At the SevenNet-l3i5 (machine-learned potential) level, Cl replacing O (next to 4 La) in Zr2La2O7 pyrochlore (1/28 substitution) shows a substitution energy of 4.76 eV.
At the PBE level, Zn substituting for Al (next to 4 Al and 10 Li) in Li5Al4 [P-3m1] (1 in 16) shows a density of states within about 0.4 eV of the Fermi energy of 0.174 states/eV per atom.
At the PBEsol level, a neutral native O interstitial in YCsO2 [P63/mmc, No. 194] (32-atom simulation cell) shows a displacement d_max of the most displaced host atom of 0.927 Å.
According to PBEsol, ordered RuP0.5As0.5 [Pmc21, No. 26] has a density of states within about 0.2 eV of the Fermi energy of 0.541 states/eV per atom.
At the HSE06 level, the (0001) surface of hexagonal Na3Sb [P63/mmc, No. 194] (slab thickness = 9.5 Å) shows an ionization potential (IP) of 3.18 eV. As measured, Na3Sb (P63/mmc) has an ionisation energy of 3.1 eV (film, photoelectric threshold energy, photoemission threshold).
According to PBEsol, TiO2 [P3121, No. 152] has an atomic volume of 19.7 A^3/atom. Experimentally, TiO2 (P42/mnm) has a volume of 10.38 Å³/atom (diffraction).
According to PBE, the (11-20) surface of TiBeB [P-6m2, No. 187] (slab thickness = 8.2 Å) has a mean nearest-neighbour (NN) spacing of 2.012 Å, a slab thickness between the outermost nuclei of 6.716 Å and a closest atom–atom distance of 1.814 Å.
At the r2SCAN level, Sb replacing Ir in IrRuO4 [Cmmm, No. 65] (1/4 substitution) shows a lattice parameter along the a axis of 6.410 Å, a lattice parameter b of 6.381 Å, a length of lattice vector c of 3.151 Å, an average nearest-neighbor distance at the 6-coordinate dopant site of 1.992 Å and a change in average atomic volume of 1.407 %.
At the HSE06@PBE level, the (10-10) surface of GaInS3 [R32, No. 155] (slab thickness = 7.4 Å) shows a calculated minimum direct energy gap of 2.247 eV. When bulk GaInS3 (P61) is measured, the band gap is 2.73 eV (imaging spectroscopic ellipsometry).
At the PBE level, a neutral Sn-on-S antisite (next to 2 Sn and 1 Zr) in SnZrS4 [Imma, No. 74] (24-site supercell, all Δμ = 0 relative to the elemental phases) (remark: doubtful: it includes the strain energy of another functional's geometry) shows a ΔEf of -0.34 eV.
According to SevenNet-l3i5 (machine-learned potential), the (010) surface of NiRuGe2 [Pmn21, No. 31] (slab thickness = 11.3 Å) has a surface energy per unit area of 1.64 J/m2.
According to PBE+D3(BJ), the (10-10) surface of InAl2 [P-3m1] (10.6 Å film) has a density of states within about 0.2 eV of the Fermi energy of 0.430 states/eV per atom.
According to AM05, the (001) surface of PtCo [Pmma, No. 51] (slab thickness = 9.1 Å) has a net magnetic moment μ of 1.20 μ_B/atom.
At the PBE level, the (110) surface of NiPtFe2 [Pmmm, No. 47] (slab thickness = 6.4 Å) shows a work function of 4.96 eV.
At the PBEsol level, a neutral Ti-on-Al antisite in AlIrRuTi [P4mm, No. 99] (32-site supercell, all Δμ = 0 relative to the elemental phases) shows a ΔEf of 0.50 eV.
According to MEAM (force field), the (110) surface of MoPt2-type VPt2 [Immm] (8.9 Å film) has a surface energy per unit area of 2.27 J/m2.